Calculated properties

When orthorhombic Co2Pt (Cmcm, no. 63) (uniaxial strain ε = -2.4% along [100]) is calculated with HSE06, the net magnetic moment μ is 1.5 μB per atom.
We ran HSE06@PBE on trigonal ordered ZnS0.5Se0.25Te0.25 (P3m1, no. 156) (uniaxial strain ε = +2% along [0001]) and found that its theoretical bandgap is 0.9 eV.
Experiment gives InN (F-43m) a highest zone-centre phonon of 457 cm⁻¹ (film, Raman scattering). We ran WC on rock salt InN (Fm-3m, no. 225) (-1.6% (001) biaxial strain) (remark: without LO-TO splitting) and found that its ω_max(Γ) is 342 1/cm.
When 3R-MoSe2 (R3m, no. 160) (uniaxial strain ε = +2% along [0001]) is calculated with PET-OMat-S+D3(BJ) (machine-learned potential), the energy difference ΔE with respect to the unstrained lattice is 1.131 meV atom⁻¹ and the applied uniaxial stress (σ > 0 for tension) is 0.897 GPa.
When wurtzite GaAs ([0001], [1-100] shear strain component = +3.6%) is calculated with v2-sregTM, the median energy of optical transitions is 3.892 eV.
When tetragonal Zr2TiAg3 (P4/mmm, no. 123) is calculated with r2SCAN (remark: doubtful), the net magnetic moment μ is 0.2 μB per atom.
We ran AM05 on YB6 (Pm-3m) (+1% uniaxial strain along [111]) and found that its electronic DOS in a window of about ±0.2 eV centered on the Fermi energy is 0.122 states/eV per atom.
When monoclinic ordered Si2Se2.5S0.5 (C2/m, no. 12) is calculated with MS-B86bl (remark: doubtful: it includes the strain energy of another functional's geometry), the E_f is 0.0 eV per atom.
We ran HSE06 on CdIn2O4 (P-42m) and found that its E_f is -1.3 eV per atom.
Experiment gives Bi3Se4 (R-3m) at ambient pressure a volume of 29.67 Å³/atom (diffraction). We ran rev-vdW-DF2 on rhombohedral Bi3Se4 (R-3m, no. 166) (at p = 1 GPa) and found that its volume per atom is 28 A^3/atom.
We ran MACE-MPA-0 (machine-learned potential) on triclinic ordered Ta1.5Nb0.5Ru (P-1, no. 2) and found that its E_f is -0.3 eV per atom.
We ran HSE06 on rhombohedral KLi2LaI6 (R3, no. 146) and found that its unit-cell parameter a is 7.975 Å, its unit-cell parameter c is 21.57 Å, its ρ is 3.997 g cm⁻³ and its mean NN distance is 3.053 Å.